MnCo$_{3}$ (P$\bar{6}$m2, #187) by r2SCAN+rVV10 → density of states within about 0.2 eV of the Fermi level 0.850 states/eV per atom, mean Fermi velocity 2.727 10⁵ m/s, spin polarisation near the Fermi level -66.43 %, largest spin moment on one atom 3.448 μB; vs lab value: Co0.75Mn0.25 (alloy, Fm-3m): ordered moment 0.6 μB (for Co, average moment)
Cu$_{3}$ZrS$_{4}$ (P$\bar{4}$3m, #215), fixed ZrAg$_{3}$S$_{4}$ cell by OFR2 → density of states within about 0.2 eV of the Fermi level 1.128 states/eV per atom
eta-AuSn4 (Ccce), +1.5% shear strain between [010] and [001] by DFT-r2SCAN → density of states within about 0.2 eV of the Fermi level 0.405 states/eV per atom, shear stress 0.159 GPa
Sn$_{2}$CuAuPd$_{4}$ (Pmmm, #47), biaxially strained by -4.5% in the (001) plane by DFT-r2SCAN → density of states within about 0.2 eV of the Fermi level 0.463 states/eV per atom, energy relative to the unstrained cell 40.86 meV/atom, mean in-plane stress, positive in tension -9.858 GPa
Nb$_{5}$C$_{4}$N (R$\bar{3}$m, #166), P = 5 GPa by DFT-r2SCAN → density of states within about 0.2 eV of the Fermi level 0.364 states/eV per atom
La3Ru2NiSn3 (P-62m) by SG4 → density of states within about 0.2 eV of the Fermi level 0.634 states/eV per atom
I (I4/mmm), at 2 GPa by GW (G0W0 from PBEsol) → density of states within about 0.2 eV of the Fermi level 0.450 states/eV per atom, mean Fermi velocity 13.59 10⁵ m/s
Cd$_{4}$N$_{3}$ (I4/mmm, #139) by DFT-PBEsol → density of states within about 0.2 eV of the Fermi level 0.377 states/eV per atom
Ni$_{2}$MnCo$_{3}$Fe$_{2}$ (Cmmm, #65) by HISS (remark: not the ground state) → density of states within about 0.2 eV of the Fermi level 0.287 states/eV per atom, spin polarisation near the Fermi level -34.26 %, largest spin moment on one atom 3.784 μB
Ru2MoCrN4 (P-6m2) by DFT (LDA) → density of states within about 0.2 eV of the Fermi level 0.776 states/eV per atom
U2PtC2 (I4/mmm) by MGGAC → density of states within about 0.2 eV of the Fermi level 1.396 states/eV per atom, spin polarisation near the Fermi level 83.31 %, largest spin moment on one atom 1.810 μB
Ag$_{3}$Re$_{5}$ (Cmm2, #35) by rMS-RPBEl → density of states within about 0.2 eV of the Fermi level 0.759 states/eV per atom
MoN (molybdenum mononitride) (Pnma, #62) by AM05 → density of states within about 0.2 eV of the Fermi level 0.395 states/eV per atom
Ga$_{3}$PdAgRhY$_{3}$ (P$\bar{6}$, #174), uniaxial [11$\bar{2}$0] strain of +1.5% by DFT-HSE06 → density of states within about 0.2 eV of the Fermi level 0.620 states/eV per atom, energy relative to the unstrained cell 0.716 meV/atom, uniaxial stress, positive in tension 0.925 GPa
Mg$_{2}$SrBaSi$_{2}$ (P4mm, #99), uniaxial [100] strain of -1.2% by DFT-HSE06 → density of states within about 0.2 eV of the Fermi level 0.045 states/eV per atom
BiVO$_{3}$ (Pm$\bar{3}$m, #221) by SCAN+rVV10 (remark: not the ground state) → density of states within about 0.2 eV of the Fermi level 0.725 states/eV per atom, spin polarisation near the Fermi level 77.34 %, largest spin moment on one atom 1.578 μB
ScP (scandium monophosphide) (P$\bar{6}$m2, #187), uniaxially strained by +3% along [11$\bar{2}$0], zero transverse strain by DFT-r2SCAN → density of states within about 0.2 eV of the Fermi level 0.124 states/eV per atom, energy relative to the unstrained cell 8.422 meV/atom, uniaxial stress, positive in tension 4.624 GPa
CrW$_{2}$V$_{5}$ (I4/mmm, #139), P = 3 GPa by rMS-RPBEl → density of states within about 0.2 eV of the Fermi level 1.111 states/eV per atom
PdNiPtSi2 (Pmc21), +1.2% biaxial strain in the (100) plane by rev-vdW-DF2 → density of states within about 0.2 eV of the Fermi level 0.168 states/eV per atom
CsCl-type RuHf, uniaxial [111] strain of +3% by DFT-r2SCAN → density of states within about 0.2 eV of the Fermi level 0.184 states/eV per atom, mean Fermi velocity 7.452 10⁵ m/s, energy relative to the unstrained cell 9.754 meV/atom, uniaxial stress, positive in tension 6.192 GPa
β-brass (ZnCu) (Pm$\bar{3}$m, #221), +1.5% (111) biaxial strain, out-of-plane dimension fixed by WC → density of states within about 0.2 eV of the Fermi level 0.248 states/eV per atom, mean Fermi velocity 12.91 10⁵ m/s, energy relative to the unstrained cell 4.257 meV/atom, mean in-plane stress, positive in tension 4.450 GPa
Mo5Ge (Cmmm) by DFT-r2SCAN (remark: doubtful: the average over energy may be far from the value at the Fermi level itself, and can even change the other way) → density of states within about 0.2 eV of the Fermi level 0.785 states/eV per atom
Pt$_{3}$SSe$_{3}$Te$_{2}$ (Cm, #8), +2% (001) biaxial strain, out-of-plane dimension fixed by rMS-RPBEl → density of states within about 0.2 eV of the Fermi level 0.305 states/eV per atom
ZrHf$_{2}$S$_{4}$Te$_{2}$ (P$\bar{3}$m1, #164) by DFT-HSE06 → density of states within about 0.2 eV of the Fermi level 0.091 states/eV per atom